Simulation summary

When Cd₂SnPb₂S₅ in R3m, #160 is calculated with PBEsol, the ΔE_f is -0.52 eV/atom.
When the (0001) surface of beta-Ge3N4 in P63/m (4.7 Å film) is calculated with PBE+D3, the conduction band minimum below the vacuum level is 5.62 eV.
We ran LDA on a two-dimensional crystal of 1T-TiSe₂ (4 layers) (remark: doubtful) and found that its work function φ is 5.62 eV.
When Ni₂LuB₂C in I4/mmm, #139 is calculated with PBE (remark: doubtful: it includes the strain energy of another functional's geometry), the ΔE_f is -0.51 eV/atom.
We ran r2SCAN on substitutional Ru on the Re site (RuRe) (site 2 of 4) in Re₂MoSe₄ in P1, #1 (1 in 8) and found that its net spin magnetisation per cell is 1 μB and its maximum atom-resolved spin moment is 0.519 μB.
When the (112̄0) surface of HgCdSeTe in R3m, #160 (8.9 Å film) is calculated with rev-vdW-DF2 (remark: doubtful: it includes the strain energy of another functional's geometry), the surface energy γ is 0.26 J/m2.
We ran PBE on In2BrI in C2/m and found that its reciprocal of the direction-averaged inverse hole effective mass is 0.236 m_e.
We ran HSE06@PBE on a sheet of CdBrI in P3m1 (1 layer) and found that its calculated electronic band gap is 3.45 eV.
When the (100) surface of Hf₄CN in Cmmm, #65 (7.5 Å film) is calculated with PBEsol, the work function φ is 3.68 eV.
When the (100) surface of BiZnCaF in P4/nmm, #129 (8.4 Å film) is calculated with PBEsol+D3(BJ) (remark: doubtful: it includes the strain energy of another functional's geometry), the surface energy γ is 0.77 J/m2.
When a neutral Cu monovacancy (VCu) in Cu₂NI in I4̄m2, #119 (36-atom cell) is calculated with LDA, the N(E) within ~0.4 eV of E_F is 0.623 states/eV per atom.
When ordered Zr₀.₅Ti₀.₅O₂ in Pc, #7 is calculated with SevenNet-0 (machine-learned potential), the atomic volume is 11.3 Å³ per atom.
We ran PBEsol on a two-dimensional crystal of 1T-CrTe₂ (1 layer) and found that its magnetic moment is 0.81 μ_B/atom.
When the (110) surface of AlNiCoTi in P4mm, #99 (8.3 Å film) is calculated with PBE (remark: doubtful: it includes the strain energy of another functional's geometry), the surface energy γ is 1.69 J/m2.
We ran optB88-vdW on Al₂In₃As₄Sb in Cm, #8 (remark: doubtful: the gap is so narrow that the bands may be inverted) and found that its reciprocal of the direction-averaged inverse hole effective mass is 0.062 m_e.
When the (101) surface of Al₅Cu₄Fe in P4/mmm, #123 (11.5 Å film) is calculated with PBEsol (remark: doubtful), the surface energy γ is 1.84 J/m2.
When substitutional Sn on the Si site (SnSi) in Ag₂SrSi₂ in I4/mmm, #139 (1 in 10) is calculated with PET-OMAD-S (machine-learned potential), the substitutional energy is 0.06 eV.
When neutral F at an interstitial site (Fᵢ) in Mo₂SSe₂Te in P3m1, #156 (24-atom cell) is calculated with r2SCAN+D3(BJ), the maximum change in position of a host atom is 0.327 Å.
In the lab, InSb (F-43m) shows a longitudinal speed of sound of 3.66 km/s (298 K), a transverse speed of sound of 1.91 km/s (293 K) and a Debye temperature of 202 K. When zincblende InSb is calculated with PBE (remark: doubtful), the polycrystalline P-wave velocity is 3.331 km/s, the polycrystalline transverse sound velocity is 1.757 km/s and the Debye temperature from elastic constants is 175.7 K.
As measured, GeSe2 (I-42d) has a = 5.731, c = 9.691 Å (powder X-ray diffraction). As measured, GeSe2 (amorphous) has a density of 4.16 g/cm³ (293 K). We ran PBE on GeSe2 in I-42d and found that its unit-cell parameter a is 6.044 Å, its c-axis length is 9.648 Å, its D_calc is 4.346 g/cm^3, its avg. NN distance r_NN is 2.402 Å and its closest atom–atom distance is 2.402 Å.
When the (010) surface of HfZrN2 in C2/m (6.4 Å film) is calculated with PBE, the avg. NN distance r_NN is 2.146 Å, the film thickness t from the outermost nuclear positions is 4.671 Å and the closest atom–atom distance is 2.070 Å.
We ran r2SCAN on ordered Mg₀.₂Zn₀.₈Te in R3m, #160 and found that its unit-cell parameter a is 4.365 Å, its c-axis length is 53.74 Å, its D_calc is 5.190 g/cm^3, its avg. NN distance r_NN is 2.659 Å and its closest atom–atom distance is 2.645 Å.
When the (001) surface of PtCu4 in Immm (19.7 Å film) is calculated with LDA (remark: doubtful: it includes the strain energy of another functional's geometry), the surface energy γ is 2.56 J/m2.
We ran MS2 on the (110) surface of HP3-SiS₂ (11.4 Å film) (remark: doubtful: it includes the strain energy of another functional's geometry) and found that its surface energy γ is 0.70 J/m2.
We ran LDA on the (001) surface of CrMoSi₂ in P2₁, #4 (9.4 Å film) and found that its N(E) within ~0.2 eV of E_F is 0.744 states/eV per atom.
When InGaSe2 in R3m is calculated with PBE+D3(BJ), the unit-cell parameter a is 3.893 Å and the c-axis length is 24.37 Å.
When the (110) surface of ordered Hf₀.₅Ti₀.₅N in P4/mmm, #123 (6.6 Å film) is calculated with PBEsol, the avg. NN distance r_NN is 2.119 Å, the film thickness t from the outermost nuclear positions is 4.527 Å and the closest atom–atom distance is 1.996 Å.
When a neutral Al vacancy (next to 1 As and 3 Sb) in InAl2Sb2As in P3m1 (24-atom cell) is calculated with PBEsol, the average outward breathing displacement of the defect's nearest neighbours is -0.309 Å and the maximum change in position of a host atom is 0.449 Å.
When the (100) surface of InMn₂B₂ in Cmmm, #65 (4.3 Å film) is calculated with PBEsol (remark: doubtful), the N(E) within ~0.2 eV of E_F is 1.452 states/eV per atom.
When the (112̄0) surface of CoFeSi₄ in R3̄m, #166 (7.6 Å film) is calculated with PBEsol (remark: doubtful), the avg. NN distance r_NN is 2.298 Å, the film thickness t from the outermost nuclear positions is 5.917 Å and the closest atom–atom distance is 2.273 Å.
When the (11-20) surface of NiZnSe2 in R-3m (7.2 Å film) is calculated with LDA, the N(E) within ~0.2 eV of E_F is 0.726 states/eV per atom.
We ran PBEsol on Ca2Si2P3Br3 in Cm and found that its atomic volume is 24.6 Å³ per atom.